[Boltzmann equation in r2SCAN] Be3CoS4 in I-42m, temperature: 300 (remark: without scattering by spins): directionally averaged lattice thermal conductivity κ_L at 300 K from the r2SCAN phonon BTE = 41.96 W/(m·K), r2SCAN phonon thermal conductivity κ_ph in the direction of poorest heat conduction at 300 K = 34.3 W/(m·K), ratio of κ_L in the most conductive direction to that in the least conductive at 300 K (Boltzmann transport, r²SCAN) = 1.33
[Boltzmann equation in r2SCAN] YRhN2 in R-3m, temperature: 300: directionally averaged lattice thermal conductivity κ_L at 300 K from the r2SCAN phonon BTE = 49.34 W/(m·K), κ_lat along the lowest-conductivity axis (T = 300 K, BTE, r²SCAN) = 30.17 W/(m·K), ratio of κ_L in the most conductive direction to that in the least conductive at 300 K (Boltzmann transport, r²SCAN) = 1.95, mean ratio of phonon line width to phonon frequency at 300 K (DFT-BTE, r2SCAN) = 0.56 %, r2SCAN BTE coherent share of κ_lat at 300 K = 0.28 %
[Boltzmann equation in r2SCAN] Na2GaAlSn4 in P2_1, temperature: 300: directionally averaged lattice thermal conductivity κ_L at 300 K from the r2SCAN phonon BTE = 1.18 W/(m·K), κ_lat along the lowest-conductivity axis (T = 300 K, BTE, r²SCAN) = 1.03 W/(m·K), ratio of κ_L in the most conductive direction to that in the least conductive at 300 K (Boltzmann transport, r²SCAN) = 1.31, mean ratio of phonon line width to phonon frequency at 300 K (DFT-BTE, r2SCAN) = 2.80 %, r2SCAN BTE coherent share of κ_lat at 300 K = 10.06 %
[Boltzmann equation in r2SCAN+rVV10] Au3TaTe4 in P-43m, temperature: 300: directionally averaged lattice thermal conductivity κ_L at 300 K from the r2SCAN phonon BTE = 1.82 W/(m·K), κ_lat along the lowest-conductivity axis (T = 300 K, BTE, r²SCAN) = 1.82 W/(m·K), ratio of κ_L in the most conductive direction to that in the least conductive at 300 K (Boltzmann transport, r²SCAN) = 1.00, mean ratio of phonon line width to phonon frequency at 300 K (DFT-BTE, r2SCAN) = 3.05 %, r2SCAN BTE coherent share of κ_lat at 300 K = 2.70 %
[Boltzmann equation in r2SCAN] Rb2Zn3Sn2Sb6 in I-43m, temperature: 300: directionally averaged lattice thermal conductivity κ_L at 300 K from the r2SCAN phonon BTE = 1.12 W/(m·K), κ_lat along the lowest-conductivity axis (T = 300 K, BTE, r²SCAN) = 1.12 W/(m·K), ratio of κ_L in the most conductive direction to that in the least conductive at 300 K (Boltzmann transport, r²SCAN) = 1.00, mean ratio of phonon line width to phonon frequency at 300 K (DFT-BTE, r2SCAN) = 1.80 %, r2SCAN BTE coherent share of κ_lat at 300 K = 13.31 %
[Boltzmann equation in r2SCAN] HgCd2ZnSb4 in P2_1, temperature: 300: directionally averaged lattice thermal conductivity κ_L at 300 K from the r2SCAN phonon BTE = 0.33 W/(m·K), κ_lat along the lowest-conductivity axis (T = 300 K, BTE, r²SCAN) = 0.33 W/(m·K), ratio of κ_L in the most conductive direction to that in the least conductive at 300 K (Boltzmann transport, r²SCAN) = 1.05, mean ratio of phonon line width to phonon frequency at 300 K (DFT-BTE, r2SCAN) = 7.67 %, r2SCAN BTE coherent share of κ_lat at 300 K = 42.57 %
[Boltzmann equation in r2SCAN] Al4Si3O12 in I-42d, temperature: 300: directionally averaged lattice thermal conductivity κ_L at 300 K from the r2SCAN phonon BTE = 20.90 W/(m·K), r2SCAN phonon thermal conductivity κ_ph in the direction of poorest heat conduction at 300 K = 16.2 W/(m·K), ratio of κ_L in the most conductive direction to that in the least conductive at 300 K (Boltzmann transport, r²SCAN) = 1.43, mean ratio of phonon line width to phonon frequency at 300 K (DFT-BTE, r2SCAN) = 0.65 %, r2SCAN BTE coherent share of κ_lat at 300 K = 4.77 %
[Boltzmann equation in r2SCAN] chalcopyrite AgGaTe2, temperature: 300: directionally averaged lattice thermal conductivity κ_L at 300 K from the r2SCAN phonon BTE = 1.72 W/(m·K), κ_lat along the lowest-conductivity axis (T = 300 K, BTE, r²SCAN) = 1.72 W/(m·K), ratio of κ_L in the most conductive direction to that in the least conductive at 300 K (Boltzmann transport, r²SCAN) = 1.00, mean ratio of phonon line width to phonon frequency at 300 K (DFT-BTE, r2SCAN) = 3.11 %, r2SCAN BTE coherent share of κ_lat at 300 K = 4.96 % [experiment: thermal conductivity = 1.7 W/(m K) (polycrystal, 300 K)]
[Boltzmann equation in r2SCAN] MgCr2O4 in Fd-3m, temperature: 300 (remark: without scattering by spins): directionally averaged lattice thermal conductivity κ_L at 300 K from the r2SCAN phonon BTE = 54.87 W/(m·K), κ_lat along the lowest-conductivity axis (T = 300 K, BTE, r²SCAN) = 54.87 W/(m·K), ratio of κ_L in the most conductive direction to that in the least conductive at 300 K (Boltzmann transport, r²SCAN) = 1.00
[Boltzmann equation in r2SCAN+rVV10] LiInSi in P63mc, temperature: 300: directionally averaged lattice thermal conductivity κ_L at 300 K from the r2SCAN phonon BTE = 5.32 W/(m·K), κ_lat along the lowest-conductivity axis (T = 300 K, BTE, r²SCAN) = 4.59 W/(m·K), ratio of κ_L in the most conductive direction to that in the least conductive at 300 K (Boltzmann transport, r²SCAN) = 1.48, mode-averaged phonon linewidth normalized by frequency at 300 K in r2SCAN with van der Waals corrections = 3.4 %, r2SCAN BTE coherent share of κ_lat at 300 K = 2.12 %
[Boltzmann equation in r2SCAN] NaAlO2 in P63/mmc, temperature: 300, grain: 20: directionally averaged lattice thermal conductivity κ_L at 300 K from the r2SCAN phonon BTE = 21.84 W/(m·K), κ_lat along the lowest-conductivity axis (T = 300 K, BTE, r²SCAN) = 13.17 W/(m·K), ratio of κ_L in the most conductive direction to that in the least conductive at 300 K (Boltzmann transport, r²SCAN) = 1.99, mean ratio of phonon line width to phonon frequency at 300 K (DFT-BTE, r2SCAN) = 1.11 %, r2SCAN BTE coherent share of κ_lat at 300 K = 1.44 %, direction-averaged κ_L (r2SCAN, 300 K, 20 nm grains) = 11.5 W/(m·K)
[Boltzmann equation in r2SCAN] HgBe2Te3 in Fdd2, temperature: 300: directionally averaged lattice thermal conductivity κ_L at 300 K from the r2SCAN phonon BTE = 2.32 W/(m·K), mean ratio of phonon line width to phonon frequency at 300 K (DFT-BTE, r2SCAN) = 1.39 %, r2SCAN BTE coherent share of κ_lat at 300 K = 6.94 %
[Boltzmann equation in r2SCAN] ScAlF6 in R-3, temperature: 300: directionally averaged lattice thermal conductivity κ_L at 300 K from the r2SCAN phonon BTE = 5.76 W/(m·K), r2SCAN phonon thermal conductivity κ_ph in the direction of poorest heat conduction at 300 K = 5.20 W/(m·K), ratio of κ_L in the most conductive direction to that in the least conductive at 300 K (Boltzmann transport, r²SCAN) = 1.33, mean ratio of phonon line width to phonon frequency at 300 K (DFT-BTE, r2SCAN) = 2.15 %, r2SCAN BTE coherent share of κ_lat at 300 K = 7.29 %
[Boltzmann equation in r2SCAN] Cs2ZnAlAs2Br in I-4m2, temperature: 300: directionally averaged lattice thermal conductivity κ_L at 300 K from the r2SCAN phonon BTE = 1.49 W/(m·K), κ_lat along the lowest-conductivity axis (T = 300 K, BTE, r²SCAN) = 0.66 W/(m·K), ratio of κ_L in the most conductive direction to that in the least conductive at 300 K (Boltzmann transport, r²SCAN) = 2.91, mean relative phonon linewidth at 300 K (r2SCAN) = 2.5 %, r2SCAN BTE coherent share of κ_lat at 300 K = 6.76 %
[Boltzmann equation in r2SCAN+rVV10] Sn6As7P in C2, temperature: 300: directionally averaged lattice thermal conductivity κ_L at 300 K from the r2SCAN phonon BTE = 6.98 W/(m·K), κ_lat along the lowest-conductivity axis (T = 300 K, BTE, r²SCAN) = 6.60 W/(m·K), ratio of κ_L in the most conductive direction to that in the least conductive at 300 K (Boltzmann transport, r²SCAN) = 1.15, mean ratio of phonon line width to phonon frequency at 300 K (DFT-BTE, r2SCAN) = 0.50 %, r2SCAN BTE coherent share of κ_lat at 300 K = 2.00 %
[Boltzmann equation in r2SCAN] AlAsO4 in Cmmm, temperature: 300: directionally averaged lattice thermal conductivity κ_L at 300 K from the r2SCAN phonon BTE = 48.98 W/(m·K), κ_lat along the lowest-conductivity axis (T = 300 K, BTE, r²SCAN) = 25.68 W/(m·K), ratio of κ_L in the most conductive direction to that in the least conductive at 300 K (Boltzmann transport, r²SCAN) = 2.69, mean ratio of phonon line width to phonon frequency at 300 K (DFT-BTE, r2SCAN) = 0.78 %, r2SCAN BTE coherent share of κ_lat at 300 K = 0.70 %
[Boltzmann equation in r2SCAN+rVV10] Zr2Co2SnTe in P-4m2, temperature: 300, grain: 50: directionally averaged lattice thermal conductivity κ_L at 300 K from the r2SCAN phonon BTE = 20.51 W/(m·K), κ_lat along the lowest-conductivity axis (T = 300 K, BTE, r²SCAN) = 20.36 W/(m·K), ratio of κ_L in the most conductive direction to that in the least conductive at 300 K (Boltzmann transport, r²SCAN) = 1.02, mean ratio of phonon line width to phonon frequency at 300 K (DFT-BTE, r2SCAN) = 0.48 %, r2SCAN BTE coherent share of κ_lat at 300 K = 0.89 %, κ_l,avg at T = 300 K and grain size d = 50 nm from r²SCAN Boltzmann transport calculations = 11.00 W/(m·K)
[Boltzmann equation in r2SCAN+rVV10] InGaS2 in Pnma, temperature: 300: directionally averaged lattice thermal conductivity κ_L at 300 K from the r2SCAN phonon BTE = 6.77 W/(m·K), smallest principal value of the lattice thermal conductivity tensor at 300 K from r²SCAN with van der Waals interactions = 2.82 W/(m·K), κ_lat anisotropy (most conductive over least conductive direction) at T = 300 K in r2SCAN with a dispersion correction = 4.4, mode-averaged phonon linewidth normalized by frequency at 300 K in r2SCAN with van der Waals corrections = 1.0 %, r2SCAN BTE coherent share of κ_lat at 300 K = 2.00 %
[Boltzmann equation in r2SCAN+rVV10] Sr2ZnAs2 in Ibam, temperature: 300: directionally averaged lattice thermal conductivity κ_L at 300 K from the r2SCAN phonon BTE = 2.20 W/(m·K), κ_lat along the lowest-conductivity axis (T = 300 K, BTE, r²SCAN) = 1.95 W/(m·K), ratio of κ_L in the most conductive direction to that in the least conductive at 300 K (Boltzmann transport, r²SCAN) = 1.28, mean ratio of phonon line width to phonon frequency at 300 K (DFT-BTE, r2SCAN) = 1.89 %, r2SCAN BTE coherent share of κ_lat at 300 K = 7.52 %
[Boltzmann equation in r2SCAN+rVV10] TlPb4LaSe6 in I41/amd, temperature: 300: directionally averaged lattice thermal conductivity κ_L at 300 K from the r2SCAN phonon BTE = 1.04 W/(m·K), κ_lat along the lowest-conductivity axis (T = 300 K, BTE, r²SCAN) = 0.80 W/(m·K), ratio of κ_L in the most conductive direction to that in the least conductive at 300 K (Boltzmann transport, r²SCAN) = 1.46, mean ratio of phonon line width to phonon frequency at 300 K (DFT-BTE, r2SCAN) = 7.41 %
[Boltzmann equation in r2SCAN+rVV10] CaSn4Te5 in I4/m, temperature: 300: directionally averaged lattice thermal conductivity κ_L at 300 K from the r2SCAN phonon BTE = 1.38 W/(m·K), κ_lat along the lowest-conductivity axis (T = 300 K, BTE, r²SCAN) = 1.17 W/(m·K), ratio of κ_L in the most conductive direction to that in the least conductive at 300 K (Boltzmann transport, r²SCAN) = 1.51, mean ratio of phonon line width to phonon frequency at 300 K (DFT-BTE, r2SCAN) = 5.24 %, r2SCAN BTE coherent share of κ_lat at 300 K = 24.36 %
[Boltzmann equation in r2SCAN+rVV10] Ag2BeGeTe4 in I-4, temperature: 300: directionally averaged lattice thermal conductivity κ_L at 300 K from the r2SCAN phonon BTE = 1.61 W/(m·K), κ_lat along the lowest-conductivity axis (T = 300 K, BTE, r²SCAN) = 1.39 W/(m·K), ratio of κ_L in the most conductive direction to that in the least conductive at 300 K (Boltzmann transport, r²SCAN) = 1.24, mean ratio of phonon line width to phonon frequency at 300 K (DFT-BTE, r2SCAN) = 2.88 %, r2SCAN BTE coherent share of κ_lat at 300 K = 5.10 %
[Boltzmann equation in r2SCAN] TiNb3O6 in R-3, temperature: 300, grain: 50: directionally averaged lattice thermal conductivity κ_L at 300 K from the r2SCAN phonon BTE = 11.71 W/(m·K), κ_lat along the lowest-conductivity axis (T = 300 K, BTE, r²SCAN) = 11.04 W/(m·K), ratio of κ_L in the most conductive direction to that in the least conductive at 300 K (Boltzmann transport, r²SCAN) = 1.18, mean ratio of phonon line width to phonon frequency at 300 K (DFT-BTE, r2SCAN) = 1.20 %, r2SCAN BTE coherent share of κ_lat at 300 K = 2.82 %, direction-averaged κ_L (r2SCAN, 300 K, 50 nm grains) = 4.3 W/(m·K)
[Boltzmann equation in r2SCAN] MoSi2-type OsAl2, temperature: 300: directionally averaged lattice thermal conductivity κ_L at 300 K from the r2SCAN phonon BTE = 23.17 W/(m·K), κ_lat along the lowest-conductivity axis (T = 300 K, BTE, r²SCAN) = 22.80 W/(m·K), ratio of κ_L in the most conductive direction to that in the least conductive at 300 K (Boltzmann transport, r²SCAN) = 1.02, mean relative phonon linewidth at 300 K (r2SCAN) = 0.8 %, r2SCAN BTE coherent share of κ_lat at 300 K = 0.41 %